{"formula": "rutile MnF2", "sg": "P42/mnm", "case": "(001) surface, 9.9 Å film", "xc": "PBEsol", "remark": "not the ground state", "IP [eV]": 4.29}
{"formula": "GaAlNAs", "sg": "R3m, #160", "case": "(112̄0) surface plane, 5.3-Å-thick slab", "xc": "LDA", "IP [eV]": 5.05}
{"formula": "ScGaO₃", "sg": "Pnma, #62", "case": "(001) surface plane, 5.0-Å-thick slab", "xc": "r2SCAN", "IP [eV]": 6.78}
{"formula": "Mg₃ZnO₄", "sg": "R3̄m, #166", "case": "(112̄0) surface plane, 4.5-Å-thick slab", "xc": "PBE", "IP [eV]": 4.32}
{"formula": "Rb2S3", "sg": "Cmc21", "case": "(100) surface, 3.7 Å film", "xc": "HSE06@PBE", "IP [eV]": 5.24}
{"formula": "BiSbTe₃", "case": "neutral antisite Bi on the Sb sublattice in a sheet, periodic cell with 20 atoms", "xc": "r2SCAN+rVV10", "IP [eV]": 5.36}
{"formula": "SnTe₂ (tin ditelluride)", "sg": "Pa3̄, #205", "case": "(001) surface plane, 14.9-Å-thick slab", "xc": "LDA", "IP [eV]": 4.48}
{"formula": "Sn₂GeSeTe₂", "sg": "P3m1, #156", "case": "(112̄0) surface plane, 4.3-Å-thick slab", "xc": "LDA", "IP [eV]": 4.89}
{"formula": "wurtzite InN", "sg": "P63mc", "case": "(11-20) surface, 7.2 Å film", "xc": "PBE+D3", "IP [eV]": 5.38}
{"formula": "cubic zinc selenide", "case": "(110) surface plane, 6.1-Å-thick slab", "xc": "HSE06@PBE", "IP [eV]": 6.41, "measured": "ionisation energy 6.82 eV ((110) face, photothreshold)"}
{"formula": "Na₂S (sodium sulfide)", "case": "thin film exposing the (111) face, around 11 angstroms thick, outermost sodium swapped out for potassium", "xc": "HSE06@PBE", "IP [eV]": 3.07}
{"formula": "YTaO₄ (yttrium tantalate)", "sg": "I4̄m2, #119", "case": "(100) surface plane, 8.0-Å-thick slab", "xc": "PBEsol", "IP [eV]": 6.63}
{"formula": "TlGaSeTe", "sg": "P3m1", "case": "sheet, 2 layers", "xc": "LDA", "remark": "doubtful", "IP [eV]": 5.91}
{"formula": "ZrSn3Se8", "case": "sheet", "xc": "PBEsol", "IP [eV]": 5.96}
{"formula": "3R-copper indium oxide", "case": "(112̄0) surface plane, 10.1-Å-thick slab", "xc": "r2SCAN", "IP [eV]": 4.50}
{"formula": "GaAlP₂", "sg": "P4̄m2, #115", "case": "(100) surface plane, 13.4-Å-thick slab", "xc": "LDA", "IP [eV]": 5.64}
{"formula": "NaTlGeF₆", "sg": "F4̄3m, #216", "case": "(110) surface plane, 8.8-Å-thick slab", "xc": "PBEsol", "IP [eV]": 7.55}
{"formula": "w-boron nitride", "sg": "P6₃mc, #186", "case": "(101̄0) surface plane, 13.2-Å-thick slab", "xc": "HSE06@PBE", "IP [eV]": 7.30}
{"formula": "K4ZnP2", "sg": "R-3m", "case": "(11-20) surface, 5.6 Å film", "xc": "PBEsol", "IP [eV]": 2.04}
{"formula": "MgZnO2", "sg": "P3m1", "case": "(11-20) surface, 9.9 Å film", "xc": "HSE06@PBE", "IP [eV]": 7.26}
{"formula": "Ge₂SSe", "sg": "P2₁/m, #11", "case": "2D form, layer count 1", "xc": "LDA", "IP [eV]": 4.89, "measured": "Ge2SSe (alloy, Pnma): ionisation energy 5.6 eV (XPS)"}
{"formula": "NaLiC₂", "sg": "Imm2, #44", "case": "(100) surface plane, 8.1-Å-thick slab", "xc": "PBE", "IP [eV]": 4.62}
{"formula": "t-zirconia", "case": "(100) surface plane, 9.0-Å-thick slab", "xc": "HSE06@PBE", "IP [eV]": 6.29}
{"formula": "GeBi2Te4", "sg": "R-3m", "case": "sheet, 1 layer", "xc": "rVV10", "IP [eV]": 5.37}